Calculated properties

Q: What does MACE-MPA-0 (machine-learned potential) give for MnPt<sub>5</sub>Zn<sub>4</sub> in P4/mmm, tetragonal?
A: The lowest q = 0 optical phonon frequency ν<sub>opt</sub> (minus sign if imaginary) is 40.97 cm⁻¹.

Task: estimate the HSE06+D3 result for InGa<sub>3</sub>B<sub>4</sub>Se<sub>8</sub> in P3m1, trigonal.
Answer: crystal density 5.000 g cm⁻³, mean distance to the closest neighbouring atom 2.212 angstrom, unit cell dimension a 3.481 angstrom, lattice parameter c 31.61 angstrom and average B-site bond length (4 nearest neighbors) 2.174 angstrom

Q: What does DFT-r2SCAN give for MnTiF<sub>6</sub> in Fm-3m, cubic?
A: The magnetic moment is 0.62 Bohr magnetons per atom.

Q: What does DFT-r2SCAN give for BaIn<sub>3</sub> in Pm-3m, cubic?
A: The V/N is 31.2 Å3/atom.

Q: What does revTPSS give for Hf<sub>5</sub>Al in P-62m, hexagonal?
A: The N(E) within ~0.2 eV of E<sub>F</sub> is 0.659 states/eV per atom.

Task: estimate the SCAN0 result for Sr<sub>3</sub>Mg<sub>2</sub>Ag<sub>2</sub>Bi<sub>4</sub> in P-3m1, trigonal (-1.2% biaxial strain in the (0001) plane).
Answer: computed smallest valence-to-conduction band gap at the same k-point 0.901 eV

Q: What does DFT-r2SCAN give for HgTl2PbBr4 in C2/m (-1.5% biaxial strain in the (100) plane, other dimensions held)?
A: The electron band mass is 0.33 m_e.

Q: What does DD-RSH-CAM give for Al<sub>5</sub>H<sub>9</sub> in I4mm, tetragonal?
A: The computed E<sub>g</sub> is 3.82 eV.

Task: estimate the DFT-r2SCAN result for Hf<sub>2</sub>Ir<sub>2</sub>CoNiAl<sub>2</sub> in P-4m2, tetragonal (+2% uniaxial strain along [100], other dimensions held) (remark: doubtful).
Answer: energy difference ΔE with respect to the unstrained lattice 5.599 meV/atom

Task: estimate the GAM result for HfSn2SiO8 in Pmmn (remark: doubtful: it includes the strain energy of another functional's geometry).
Answer: ΔE<sub>f</sub> -2.00 eV atom⁻¹

Q: What does DFT (LDA) give for Mg<sub>3</sub>Sn<sub>2</sub>ZnO<sub>6</sub> in P4mm, tetragonal (at 6 GPa)?
A: The hole conductivity effective mass (directional harmonic mean) is 1.638 m_e.

Task: estimate the rev-vdW-DF2 result for Cr<sub>2</sub>Se<sub>2</sub>ClI in Pmm2, orthorhombic (+2% biaxial strain in the (001) plane).
Answer: magnetic moment 1.00 Bohr magnetons per atom

Q: What does MS-B86bl give for Ru<sub>5</sub>Mo<sub>3</sub> in P4/mmm, tetragonal (on the lattice of W5Mo3)?
A: The N(E) within ~0.2 eV of E<sub>F</sub> is 0.953 states/eV per atom.

Q: What does PET-OMat-S (machine-learned potential) give for HfMn<sub>4</sub>Zn in F-43m, cubic?
A: The bulk modulus B is 146 GPa.

Q: What does DFT-PBEsol give for W<sub>4</sub>AlGeC<sub>2</sub> in P-6m2, hexagonal?
A: The V/N is 13.1 Å3/atom.

Q: What does DFT-HSE06 give for CsSbN2 in Fd-3m?
A: The unit cell dimension a is 8.867 angstrom, the crystal density is 5.386 g cm⁻³, the mean distance to the closest neighbouring atom is 2.359 angstrom, the minimum distance from N to its nearest neighbors is 1.920 angstrom and the longest N bond length in the first coordination shell is 1.920 angstrom.

Q: What does MACE-MPA-0 (machine-learned potential) give for YScTi<sub>2</sub>V<sub>2</sub>Ir<sub>4</sub> in C222, orthorhombic (-3% biaxial strain in the (001) plane) (remark: doubtful: it relaxed to a cell whose proportions differ from the given one's by over 8%)?
A: The energy difference ΔE with respect to the unstrained lattice is 20.40 meV/atom and the average in-plane stress (tensile positive) is -5.909 GPa.

Q: What does DFT-r2SCAN give for Cs<sub>2</sub>MgZnAg<sub>2</sub>S<sub>4</sub> in C222, orthorhombic?
A: The onset of the high-absorption region (α ≥ 10/μm) is 3.624 eV, the spectral reflectance at 589 nm is 15.62 %, the RI at 589 nm is 2.307, the optical constant k at λ = 589 nm is 0.000, the RI at 193 nm is 1.885 and the optical constant k at λ = 193 nm is 1.314.

Q: What does DFT-HSE06 give for V<sub>6</sub>RhPd in Pm-3, cubic (remark: without LO-TO splitting)?
A: The highest phonon wavenumber at q = 0 (without LO–TO splitting) is 293 cm⁻¹.

Task: estimate the DFT-r2SCAN result for Ba<sub>2</sub>IrNiZn<sub>6</sub> in R-3m, rhombohedral.
Answer: ΔE<sub>f</sub> -0.32 eV atom⁻¹

Task: estimate the DFT (LDA) result for calcite-type InBO<sub>3</sub> (+1% uniaxial strain along [1-100]).
Answer: electron band mass 0.46 m_e

Q: What does DFT-HSE06 give for delafossite AgAlO<sub>2</sub> in R-3m, rhombohedral (-0.75% uniaxial strain along [11-20])?
A: The computed E<sub>g</sub> is 2.87 eV.
Experiment gives unstrained AgAlO2 (R-3m) an optical gap of 3.6 eV (powder, diffuse reflectance).

Q: What does HSE06+D3(BJ) give for P in Im-3m?
A: The computed E<sub>g</sub> is 0.00 eV.
Experimentally, P (black, Cmce) has a band gap of 0.34 eV (298 K, thermal gap).

Q: What does DFT-r2SCAN give for Hg<sub>2</sub>Pb<sub>4</sub>SeTe<sub>5</sub> in P3m1, trigonal?
A: The V/N is 41.5 Å3/atom.